First-principles data

r²SCAN+rVV10 gives SnGeSSe [Pm, #6] (+1.5% [100]/[001] shear strain) a mean nearest-neighbor separation of 2.565 Å, a min. Se–1NN distance of 2.558 Å and a maximum first-shell bond length around selenium of 3.455 Å.
DFT (r2SCAN) gives MgB$_{2}$GeO$_{6}$ [R$\bar{3}$, #148] (+1.5% [1$\bar{1}$00]/[0001] shear strain) a hole eff. mass (directional harmonic avg.) of 1.512 m0, a ΔE vs. the undeformed cell of 0.458 meV atom⁻¹ and a shear stress of 1.176 GPa.
DFT (r2SCAN) gives Ag12CuIn3 [P4/mmm] a volume per atom of 18 Å³ per atom.
Measurements on CoMnGe (hexagonal Ni2In-type, P63/mmc) find an ordered moment of 2.4 μB (for Mn, NMR). SOGGA predicts that CoMnGe [P6$_{3}$/mmc, #194] (-0.75% [11$\bar{2}$0] uniaxial strain) has a density of electronic states g(E) within roughly 0.2 eV on either side of the Fermi level of 0.796 states/eV per atom, a spin polarization near the Fermi level of -11.45 % and a maximum local spin moment of 2.485 μ_B.
PBEsol+DMFT gives CaCrS2 [P4/nmm] a largest persistent d-electron local moment in the paramagnet of 3.575 μ_B and a largest instantaneous d-electron local moment of 3.749 μ_B.
DFT-PBEsol gives AgH$_{2}$OCl [Pmma, #51] a median photon energy hν for optical transitions of 8.178 eV.
DFT-PBEsol predicts that americium disulfide [P2$_{1}$/m, #11] (remark: not the ground state; doubtful) has a maximum local spin moment of 5.728 μ_B.
PBEsol+DMFT predicts that K$_{2}$H$_{4}$CoSe$_{2}$O$_{10}$ [P$\bar{1}$, #2] (constrained to the K$_{2}$H$_{4}$CoS$_{2}$O$_{10}$ lattice) has a largest persistent d-electron local moment in the paramagnet of 2.843 μ_B and a largest instantaneous d-electron local moment of 2.874 μ_B.